PBEsol predicts that Hf$_2$LaKO$_6$ (No. 38) has an atomic volume of 13.6 A^3/atom.
TPSS gives WTa$_3$As$_4$ (No. 9) (remark: doubtful: it includes the strain energy of another functional's geometry) a formation energy from the elements of -0.36 eV atom⁻¹.
HSE06 predicts that Mg$_5$TeSe$_4$ (No. 71) has a computed smallest direct gap of 1.645 eV and a hole effective mass (harmonic mean over directions) of 0.429 m_e.
PBEsol+SOC predicts that AuNiCr$_2$ (No. 123) has a computed electronic band gap of 0.00 eV.
PET-MAD-S 1.6+D3(BJ) (machine-learned potential) gives wurtzite magnesium telluride an atomic volume of 33.2 A^3/atom. Experimentally, MgTe (P63mc) has a volume of 33.00 Å³/atom (diffraction).
PBE predicts that PbCrTb (No. 62) (remark: 4f levels left out) has a computed k-mesh bandgap (can be wider than the actual bandgap, values under 0.1 eV given as 0) of 0.00 eV.
HSE06 gives BeNa$_2$GeP$_2$ (No. 156) a formation energy from the elements of -0.41 eV atom⁻¹.
MACE-MPA-0 (machine-learned potential) predicts that NiFe$_2$Mn (No. 123) has an elastic stiffness coefficient c$_{44}$ of 129.2 GPa, a Poisson's ratio (Hill) of 0.249, a longitudinal sound velocity v$_l$ (polycrystalline) of 5.752 km/s, a transverse wave speed c$_T$ in a polycrystalline solid of 3.324 km/s and a θ$_D$ from elastic constants of 490.6 K.
LDA+U predicts that MnC18N5H16O4 (P-1) (+4.5% strain along the [001] axis, no transverse cell relaxation) has a maximum spin magnetic moment on a single atom of 3.720 Bohr magnetons.
PBEsol gives Mg$_2$NaCsP$_2$ (No. 99) an elastic stiffness coefficient c$_{13}$ of 13.11 GPa, an elastic stiffness coefficient c$_{33}$ of 26.98 GPa, an elastic stiffness coefficient c$_{44}$ of 6.26 GPa, a Poisson's ratio (Hill) of 0.260, a longitudinal sound velocity v$_l$ (polycrystalline) of 3.871 km/s and a transverse wave speed c$_T$ in a polycrystalline solid of 2.204 km/s.
EAM (force field) gives CoCu3Al6 (P3m1) (-1.5% uniaxial strain along [1-100], other dimensions held) an energy difference ΔE with respect to the unstrained lattice of 1.357 meV/atom and a uniaxial stress (+ tensile, − compressive) of -1.912 GPa.
HSE06 gives Pd$_2$Pt$_2$Ca$_2$P$_3$ (No. 119) an atomic volume of 17.8 A^3/atom.